DFT results

formula & symmetry & theory & remark & result & lab value \\
\hline
Cr$_{3}$RhN & Pm$\bar{3}$m & DFT (r2SCAN) & - & largest atomic moment 2.32 μB; magnetisation 0.00 T; size of the spin polarisation at Fermi level 0.0 %; lead of parallel spins over the best other order -325 meV per magnetic atom & - \\
Mg$_{5}$Ni$_{2}$O$_{6}$(OH)$_{2}$ & I4/mmm & r²SCAN+U+rVV10 & - & largest atomic moment 1.64 μB; magnetisation 0.00 T; lead of parallel spins over the best other order -130 meV per magnetic atom & - \\
LuMn$_{4}$P$_{2}$ & P4$_{2}$/mnm & DFT (r2SCAN) & - & largest atomic moment 2.82 μB; magnetisation 0.00 T; size of the spin polarisation at Fermi level 0.0 %; lead of parallel spins over the best other order -161 meV per magnetic atom & - \\
Li$_{2}$CoSe$_{2}$ & Pmma & DFT (r2SCAN) & - & largest atomic moment 2.23 μB; magnetisation 0.00 T; lead of parallel spins over the best other order -172.3 meV per magnetic atom & - \\
beta-TiCl3 & P63/mcm & r²SCAN+rVV10 & - & largest atomic moment 0.55 μB; magnetisation 0.00 T; lead of parallel spins over the best other order -65 meV per magnetic atom & - \\
γ-MnO(OH) & P21/c & r²SCAN+rVV10 & - & largest atomic moment 3.23 μB; magnetisation 0.00 T; lead of parallel spins over the best other order -73 meV per magnetic atom & - \\
Sr$_{2}$CoFeO$_{6}$ & P4/mmm & DFT (r2SCAN) & - & largest atomic moment 2.88 μB; magnetisation 0.67 T; size of the spin polarisation at Fermi level 55 %; lead of parallel spins over the best other order 67 meV per magnetic atom & SrFe0.5Co0.5O3 (alloy, Pm-3m): saturation moment per atom 0.604 μB \\
LiSr$_{2}$RuO$_{6}$ & I4/m & DFT (PBE) & - & largest atomic moment 0.39 μB; magnetisation 0.08 T; size of the spin polarisation at Fermi level 64 %; lead of parallel spins over the best other order 4 meV per magnetic atom & - \\
Co$_{2}$FeS$_{4}$ & Fd$\bar{3}$m & DFT (PBE) & - & largest atomic moment 2.03 μB; magnetisation 0.00 T; size of the spin polarisation at Fermi level 0.0 %; lead of parallel spins over the best other order -80 meV per magnetic atom & - \\
VF2 & Pa-3 & r²SCAN+U+rVV10 & the magnetic order is undecided & largest atomic moment 2.29 μB; magnetisation 0.00 T; lead of parallel spins over the best other order 0.0 meV per magnetic atom & - \\
FeInBr$_{3}$ & Pnma & r²SCAN+U+rVV10 & - & largest atomic moment 3.60 μB; magnetisation 0.00 T; lead of parallel spins over the best other order -2 meV per magnetic atom & - \\
Li$_{2}$CuFeO$_{4}$ & P2$_{1}$/m & r²SCAN+U & - & largest atomic moment 3.95 μB; magnetisation 0.50 T; lead of parallel spins over the best other order -70 meV per magnetic atom & - \\